Simulation summary

KLaZr2O6 (space group I-42m, No. 121), under biaxial strain of -1.2% in the (001) plane by GGA-PBEsol → hole eff. mass (directional harmonic avg.) 1.279 m_0, strain energy 3.898 meV atom⁻¹, mean in-plane normal stress in the tension-positive convention -3.591 GPa
LiCoO2 (space group P4/mmm, No. 123) by r²SCAN → average DOS within approximately ±0.2 eV of the Fermi level 0.374 states/eV per atom, avg. Fermi velocity v_F 3.936 10⁵ m/s, spin polarization ratio near the Fermi energy -26.04 %, maximum atom-resolved spin moment 2.587 μB
TaWCr2P4 (space group Amm2, No. 38) by PET-OMat-S (machine-learned potential) → volume per atom 13.8 Å3/atom
ZrCl4 (space group P2/c, No. 13), under biaxial strain of +0.75% in the (010) plane by HSE06@PBE → calculated direct gap E_g,dir 5.215 eV
WSeTe, free-standing 2D crystal, uniaxial ε = -0.5% along the shortest lattice translation by r²SCAN → strain energy 0.284 meV atom⁻¹, uniaxial stress (tension positive) -0.546 N/m
AlH3 (space group R-3c, No. 167) by PET-MAD-S 1.6+D3(BJ) (machine-learned potential) → volume per atom 8.2 Å3/atom [measured: AlH3 (Pnnm): volume = 9.52 Å³/atom (293 K, diffraction)]
Au2WS4 (space group P-42m), -3% uniaxial strain along [110] by PET-OMat-S+D3(BJ) (machine-learned potential) → strain energy 2.991 meV atom⁻¹, uniaxial stress (tension positive) -1.349 GPa
VFeBi (space group F-43m) by PET-OMat-S (machine-learned potential) → bulk modulus B 144 GPa
Pt2Ni6GeSi7 (space group Pm, No. 6), under biaxial strain of -3% in the (001) plane by GGA-PBE → average DOS within approximately ±0.4 eV of the Fermi level 0.343 states/eV per atom, strain energy 21.16 meV atom⁻¹, mean in-plane normal stress in the tension-positive convention -8.558 GPa
tetradymite-type Sb2SeTe2 (space group R-3m, No. 166), under biaxial strain of +0.8% in the (0001) plane by PET-OMAD-S+D3(BJ) (machine-learned potential) → volume per atom 28.1 Å3/atom [measured: unstrained Sb2SeTe2 (R-3m): volume = 30.32 Å³/atom (302 K, diffraction)]
BaGeO3 (space group R32, No. 155) by MACE-MPA-0+D3(BJ) (machine-learned potential) → volume per atom 14.6 Å3/atom
ordered Si0.5Ge0.5 (space group P2_1/m, No. 11), under biaxial strain of -1% in the (001) plane by GGA-PBEsol (remark: doubtful: the gap is so narrow that the bands may be inverted) → electron effective mass m* 0.26 m_0
Ti3SiO8 (space group C2/m, No. 12) by GGA-PBEsol → formation energy from the elements -3.02 eV per atom
Ta6CN2 (space group C2/m, No. 12) by r²SCAN → shortest center-to-vertex distance in the Ta coordination polyhedron 2.178 Å, maximum first-shell Ta–neighbour separation r_max 2.187 Å
Ca2NF (space group P-3m1) by HSE06@PBE → calculated direct gap E_g,dir 2.547 eV
ordered Hf0.75Ti0.25O2 (space group Cmmm, No. 65), lattice parameters set to Hf3ZrO8 values by GGA-PBE → calculated direct gap E_g,dir 1.621 eV
ordered Sn0.2Si0.8C (space group R3m, No. 160), shear strain of +2.25% between the [1-100] and [0001] directions by LAK → electron effective mass m* 0.41 m_0
ThAu2 (space group P6/mmm, No. 191), pressurized to 3 GPa by WC → average DOS within approximately ±0.2 eV of the Fermi level 0.606 states/eV per atom, avg. Fermi velocity v_F 4.902 10⁵ m/s
CuAlF4 (space group Cmmm, No. 65) by GW (G₀W₀@LDA) → calculated energy gap 3.49 eV
Mo3VS4Se4 (space group P3m1, No. 156), under biaxial strain of +0.5% in the (0001) plane by PBE+D3(BJ) → magnetic moment 0.07 μ_B/atom
ScInAl2N4 (space group I-4, No. 82) by LDA → electron effective mass m* 0.32 m_0
FeSi (space group P213), on the lattice of RuSi by GGA-PBEsol → average nearest-neighbor distance 2.347 Å, mean Fe-site bond distance (CN = 13) 2.686 Å
ilmenite-type CaSnO3, uniaxial [0001] strain of -0.5% by rev-vdW-DF2 → calculated energy gap 2.83 eV [measured: unstrained CaSnO3 (R-3): band gap = 4.4 eV (powder, optical absorption)]
MnFePt6 (space group P4/mmm, No. 123) by GGA-PBE → theoretical density 17.68 g/cm^3, average nearest-neighbor distance 2.758 Å, lattice parameter a 3.916 Å, lattice parameter c 7.844 Å, mean Pt-site bond distance (CN = 12) 2.771 Å